Compound & Symmetry & System & Functional & Average volume per atom [Å³/atom] & experiment \\
\hline
orthorhombic Eu$_{2}$BrClF$_{2}$ & Pmma, No. 51 & - & r²SCAN & 20.5 & - \\
trigonal LuGaWO$_{6}$ & P312, No. 149 & - & HSE & 11.9 & - \\
hexagonal CaZnGa & P-6m2, No. 187 & - & r²SCAN & 21.1 & - \\
PtSbS & P213 & - & r²SCAN & 20.3 & - \\
Ba2Cr3As2O2 & I4/mmm & - & r²SCAN & 19.2 & - \\
tetragonal Mn$_{4}$Ir$_{4}$P & P4/nmm, No. 129 & - & r²SCAN & 13.9 & - \\
tetragonal MnFe$_{4}$Al$_{3}$ & P4/mmm, No. 123 & - & GGA-PBEsol & 11.1 & - \\
cubic IrSn$_{2}$ & Fm-3m, No. 225 & no spin & r²SCAN & 21.5 & IrSn2 (Fm-3m): volume = 21.22 Å³/atom (diffraction) \\
tetragonal LaReSi & P4/nmm, No. 129 & - & GGA-PBE & 21.6 & - \\
tetragonal RhPtCu$_{2}$Zn$_{4}$ & I4/mmm, No. 139 & - & r²SCAN & 13.2 & - \\
Cd4Pd2Tb & I4/mmm & - & r²SCAN & 19.9 & - \\
monoclinic Be$_{3}$MnO$_{4}$ & P2$_{1}$, No. 4 & - & r2SCAN+U & 8.2 & - \\